Simulation summary

Within PET-OMat-S (machine-learned potential), PdTe2 (Pnnm) is found to have a V/N of 26.1 A^3/atom. When PdTe2 (P-3m1) is measured, the volume is 23.90 Å³/atom (113 K, diffraction).
K6H4IBr (C2/m) was studied in GGA-PBEsol, where its bulk modulus B equals 13 GPa.
SrCdF4 (Cmc21) was studied in HSE, where its calculated bandgap energy equals 5.69 eV.
Within MS1, CaMgAgAuZn (C2221) is found to have a heat of formation of -0.45 eV per atom.
SrPtGa3 (I4mm) was studied in AM05, where its DOS within ~0.2 eV of EF equals 0.412 states/eV per atom.
Si4GeSn3 (R3) was studied in MACE-MPA-0 (machine-learned potential), where its elastic modulus C44 equals 19.23 GPa, its Poisson's ratio (Hill) equals 0.356, its empirical Vickers hardness estimate equals 2.255 GPa, its longitudinal wave speed cL in a polycrystal equals 3.756 km/s, its polycrystalline shear wave velocity equals 1.776 km/s and its Debye temperature (elastic) equals 207.1 K.
Within r2SCAN+SOC, AgLaSn (P63/mmc) is found to have a heat of formation of -0.71 eV per atom.
SnVTe4 (P-6m2) was studied in optB86b-vdW, where its DOS within ~0.2 eV of EF equals 0.521 states/eV per atom, its near-EF spin polarization equals -14.32 % and its highest spin magnetic moment among all atomic sites equals 0.959 Bohr magnetons.
TiMoAl4 (Amm2) was studied in HSE, where its calculated bandgap energy equals 0.00 eV.
purple plague (AuAl2) (Fm-3m) (-1% biaxial strain in the (111) plane) was studied in PET-OMat-S (machine-learned potential), where its lowest optical-branch frequency at the BZ center (negative for an imaginary mode) equals 210.4 cm⁻¹.
V2PtSi2 (Immm) was studied in GGA-PBEsol, where its V/N equals 13.6 A^3/atom.
Within BEEF-vdW, stannite Cu2CdSnS4 (I-42m) (+2.4% uniaxial strain along [001]) (remark: without LO-TO splitting) is found to have a maximum zone-center phonon frequency (no LO-TO splitting) of 315 cm⁻¹.
Within GGA-PBEsol, 9R-ZnS is found to have a V/N of 19.2 A^3/atom. In the lab, ZnS (P63mc) shows a volume of 19.81 Å³/atom (diffraction).
Within HSE, BiGaO3 (Pcca) (-0.75% biaxial strain in the (010) plane) is found to have a calculated bandgap energy of 3.14 eV.
Within PET-OMat-S (machine-learned potential), MgRhPtAl (F-43m) is found to have a longitudinal wave speed cL in a polycrystal of 4.749 km/s, a polycrystalline shear wave velocity of 2.297 km/s and a Debye temperature (elastic) of 314.8 K.
SrCaBi2O6 (R3) was studied in PET-MAD-S 1.6 (machine-learned potential), where its V/N equals 15.2 A^3/atom.